At the PET-OMAD-S (machine-learned potential) level, SrAl2P2 [P63/mmc] shows a formation energy of -0.73 eV/atom.
According to HSE06, Y2S3 [C2/m] (remark: without LO-TO splitting) has a highest zone-center phonon frequency of 309 cm-1.
According to HSE06+D3(BJ), Ga4Se3S [P63mc, no. 186] has a calculated smallest direct gap of 1.960 eV, a hole mass (harmonic mean over directions) of 0.321 m_e, a shear modulus (Hill average) of 23.95 GPa, a Young's modulus (Hill average) of 59.46 GPa, an elastic constant C11 of 111.5 GPa and an elastic constant C12 of 29.61 GPa.
According to LDA, RuAl [P4/mmm, no. 123] has a volume of 12.9 Å³/atom. Experiment gives RuAl (Pm-3m) a volume of 13.39 Å³/atom (diffraction).
According to HISS+SOC, CsZnTlF4 [I4mm, no. 107] (under uniaxial strain of +1% in the [001] direction) has a calculated smallest direct gap of 5.780 eV.
At the HISS level, W2ZnO4 [Fd-3m, no. 227] ((111) plane strained biaxially by -0.75%) shows a density of states within about 0.4 eV of the Fermi level of 0.276 states/eV per atom, an energy relative to the unstrained cell of 0.472 meV/atom and a mean in-plane stress, positive in tension of -1.004 GPa.
According to PBEsol, RbMgH3 [R-3m, no. 166] has a calculated band gap of 2.64 eV.
At the PBEsol level, V2Co3Ni [Cmmm, no. 65] (under an applied pressure of 10 GPa) (remark: without LO-TO splitting) shows a highest zone-center phonon frequency of 332 cm-1.
According to MACE-MPA-0 (machine-learned potential), Ti2Zn3Ga [Pmm2, no. 25] has a bulk modulus of 110 GPa.
At the r2SCAN level, VWGe2Si2 [P4mm, no. 99] shows a density of states within about 0.2 eV of the Fermi level of 0.311 states/eV per atom, a Drude plasma energy (mean over directions) of 3.460 eV, a Drude plasma energy (in the basal plane) of 3.949 eV, a Drude plasma energy (along c) of 2.174 eV, a resistivity times mean free path, ρλ (mean over directions) of 20.09 10⁻¹⁶ Ω m² and a resistivity times mean free path, ρλ (in the basal plane) of 15.81 10⁻¹⁶ Ω m².
According to r2SCAN, InFeF6 [P-1] has a volume of 13.6 Å³/atom.
According to MACE-MPA-0 (machine-learned potential), Cd2PtO4 [Pbam, no. 55] (cell parameters taken from Ca2PtO4) (remark: without LO-TO splitting) has a highest zone-center phonon frequency of 498 cm-1.